Calculated properties

| Compound | Space group | System | Functional | Remark | Result | measured |
|---|---|---|---|---|---|---|
| lanthanum iron aluminum oxide (La2FeAlO6) | C2/m, #12 | - | RPBE | - | net magnetic moment μ 0.50 μB/atom | - |
| Bi2Ga4Se6Te3 | - | isolated sheet | RPBE | - | electron work function 5.35 eV | - |
| CuP2SbSe6 | P-31c, #163 | (11-20) plane strained biaxially by +1.6% | PBE+D3(BJ) | - | strain component in the direction normal to (11-20) -1.041 % | - |
| InPb4Te5 | I4/mmm | - | r2SCAN | - | average volume per atom 34.1 Å³ per atom | - |
| rhombohedral LaAlO3 | R-3c | +3% uniaxial strain along [0001] | SevenNet-l3i5+D3(BJ) (machine-learned potential) | - | average volume per atom 11.1 Å³ per atom | unstrained LaAlO3 (R-3c): volume = 11.05 Å³/atom (diffraction) |
| indium monoantimonide-IV | Cmcm, #63 | ε = +1.6% along [001], all other strain components zero | PBEsol | - | D(E) averaged from about 0.4 eV below to about 0.4 eV above EF 0.382 states/eV per atom; total energy per atom referenced to zero strain 1.628 meV/atom; tension-positive uniaxial stress 1.079 GPa | - |
| CrFeCuIn | P4mm | at 8 GPa | SevenNet-l3i5 (machine-learned potential) | not the ground state | average volume per atom 13.7 Å³ per atom | - |
| gallium mononitride (GaN) | - | isolated sheet | PBE+D3(BJ) | - | ionization potential 5.32 eV | - |
| tin(II) selenide (SnSe) | - | isolated sheet, +2.25% in-plane biaxial strain | LDA | - | computed E_gap 1.06 eV | - |
| intermetallic ZnAg7 | Pmm2, #25 | - | MACE-MPA-0 (machine-learned potential) | - | frequency of the lowest Γ-point optical mode (negative values denote imaginary frequencies) 38.50 1/cm | - |
| Ta | Im-3m | +3% biaxial strain in the (110) plane | optB88-vdW | doubtful | total energy per atom referenced to zero strain 24.44 meV/atom | - |
| hafnium zirconate (HfZrO4) | Pc, #7 | [010] axis strained uniaxially by +1% | PBE | - | unit-cell parameter a 5.096 Å; lattice parameter b 5.127 Å; lattice constant c 5.283 Å; D_calc 8.029 g cm⁻³; mean NN distance 2.082 Å; minimum first-shell coordination distance d_min of Zr 2.043 Å | - |
| tin germanide (SnGe) | C2/m, #12 | (010) plane strained biaxially by +1.5% | PET-OMat-S (machine-learned potential) | without LO-TO splitting | highest-frequency Γ mode without LO–TO splitting 154 1/cm | - |
| MgZnO2 | P4/mmm | -2.25% biaxial strain in the (100) plane, other dimensions held | GW (G0W0 from PBE) | - | computed E_gap 3.37 eV | Mg0.5Zn0.5O (alloy): band gap = 4.5 eV (film, metastable solid solution) |
| Cs2Ba3Sr3 | R3m | - | PBE | - | unit-cell parameter a 7.235 Å; lattice constant c 35.48 Å; D_calc 2.913 g cm⁻³; mean NN distance 4.412 Å; minimum first-shell coordination distance d_min of Cs 4.400 Å; first-shell Cs bond distance (max.) 4.474 Å | - |
| cubic perovskite SrCoO3 | Pm-3m | +1% biaxial strain in the (001) plane | RPBE | - | D(E) averaged from about 0.2 eV below to about 0.2 eV above EF 0.701 states/eV per atom; spin polarization near the Fermi level -75.53 %; largest atomic spin magnetic moment 1.765 μB | SrCoO3 (cubic perovskite, Pm-3m): ordered moment = 2.5 μB (single crystal, for Co, high-pressure synthesis) |